Calculated properties

Experimentally, In2O3 (Ia-3) has a volume of 12.94 Å³/atom (diffraction). bixbyite In2O3 (Ia-3) was studied in r2SCAN, where its volume per atom equals 13.1 Å³ per atom.
Within optB86b-vdW, SbTe5 (P2/m) is found to have a volume per atom of 31.8 Å³ per atom.
Experiment gives SrZrO3 (Pnma) a volume of 13.79 Å³/atom (diffraction). SrZrO3 (C2221) was studied in r2SCAN, where its volume per atom equals 14.9 Å³ per atom.
Experimentally, GeO2 (P42/mnm) has a volume of 9.22 Å³/atom (diffraction). GeO2 (P21/c) was studied in HSE06, where its volume per atom equals 9.1 Å³ per atom.
PdHg4 (Im-3m) was studied in r2SCAN+rVV10, where its volume per atom equals 24.2 Å³ per atom.
Within r2SCAN, ordered BaSn0.5Ge0.5O3 (R-3m) is found to have a volume per atom of 13.6 Å³ per atom.
MgMoO3 (Cmcm) was studied in r2SCAN+U, where its volume per atom equals 11.1 Å³ per atom.
Within r2SCAN+rVV10, CuMgCrTe3 (P-6c2) is found to have a volume per atom of 24.4 Å³ per atom.
Within r2SCAN, Ca3NbO5 (C2/m) is found to have a volume per atom of 14.3 Å³ per atom.
Within r2SCAN+rVV10, NiSnSb2S6 (P21/c) is found to have a volume per atom of 21.5 Å³ per atom.
BaLaO2 (P-3m1) was studied in r2SCAN, where its volume per atom equals 21.9 Å³ per atom.
Within r2SCAN+U+rVV10, AuVCl6 (P21/c) is found to have a volume per atom of 25.1 Å³ per atom.